formula	space group	measured	method	formation enthalpy [eV per atom]
CuCrO2	P63/mmc	CuCrO2 (delafossite 3R, R-3m): formation enthalpy = -670.8 kJ/mol (powder, 298 K, third-law analysis of literature emf data with measured heat capacity)	r2SCAN+U	-1.76